[r2SCAN meta-GGA] orthorhombic ScGdO₃, [001] axis strained uniaxially by -2%: magnetic moment per atom = 1.40 μB/atom
[HSE12] Sn₂GaFe₃ [P6/mmm]: magnetic moment per atom = 0.00 μB/atom
[HSE06 hybrid DFT] Au₂TiMgSi₂ [P6̄m2]: magnetic moment per atom = 0.01 μB/atom
[r2SCAN meta-GGA] NbCo2Ti [Fm-3m]: magnetic moment per atom = 0.73 μB/atom
[rev-vdW-DF2] Mn₂Ge [P6₃/mmc], +1% biaxial strain parallel to (0001): magnetic moment per atom = 1.43 μB/atom
[DFT-LDA] Co2FeAl [Fm-3m], +1.5% uniaxial strain along [111]: magnetic moment per atom = 1.21 μB/atom; vs experimental value: unstrained Co2FeAl (L2_1 Heusler, partly disordered, Fm-3m): saturation moment per atom 1.323 μB (SQUID magnetometry)
[r2SCAN meta-GGA] rhombohedral FeF₃ (remark: not the ground state): magnetic moment per atom = 1.25 μB/atom
[r2SCAN meta-GGA] Ag₈TiZrSc₂ [I4/mmm]: magnetic moment per atom = 0.12 μB/atom
[AM05] CdZnPt₈Co₂ [I4/mmm]: magnetic moment per atom = 0.45 μB/atom
[DFT (PBEsol)] K2GaCoO4 [Pm], on the lattice of K2AuCoO4: magnetic moment per atom = 0.00 μB/atom
[PBEsol+SOC] NdCsS₂ [P6₃/mmc], +1.5% biaxial strain parallel to (0001): magnetic moment per atom = 0.74 μB/atom
[DFT (PBEsol)] VNbF₆ [I4/mmm], (001)-plane biaxial strain: +4.5%, cell clamped out of plane: magnetic moment per atom = 0.00 μB/atom
[SOGGA11] InFe [Cmmm]: magnetic moment per atom = 1.00 μB/atom
[SCAN] RhNa₂ [Fm3̄m], at 4 gigapascals: magnetic moment per atom = 0.30 μB/atom
[DFT-LDA] 2H-VTe2 [P63/mmc]: magnetic moment per atom = 0.20 μB/atom
[r²SCAN+D3(BJ)] NbTiY₂Ge₂ [P4̄m2]: magnetic moment per atom = 0.13 μB/atom
[HISS] FeMnB₂ [Amm2], +1.5% biaxial strain parallel to (001): magnetic moment per atom = 1.38 μB/atom; vs experimental value: unstrained FeMnB2 (alloy, Pnma): saturation moment per atom 0.6816 μB (magnetometry)
[DFT (PBEsol)] AlMn [Pm3̄m]: magnetic moment per atom = 0.93 μB/atom
[DFT-LDA] CrSiTe₃ [R3̄], [11̄00] axis strained uniaxially by +0.8%: magnetic moment per atom = 0.60 μB/atom; vs experimental value: unstrained CrSiTe3 (R-3): saturation moment per atom 0.56 μB (single crystal, 2 K, vibrating sample magnetometry)
[DFT (PBEsol)] PbMn2O6 [P-31m] (remark: not the ground state): magnetic moment per atom = 0.62 μB/atom
[LAK] Cs2CuPbF6 [Fm-3m]: magnetic moment per atom = 0.10 μB/atom
[HSE06 hybrid DFT] DyCoSi [P4/nmm]: magnetic moment per atom = 1.76 μB/atom
[AM05] VBi₂O₅ [Cmc2₁]: magnetic moment per atom = 0.12 μB/atom
[LDA (VWN)] D022 VPd3 [I4/mmm], -1% biaxial strain in the (001) plane: magnetic moment per atom = 0.00 μB/atom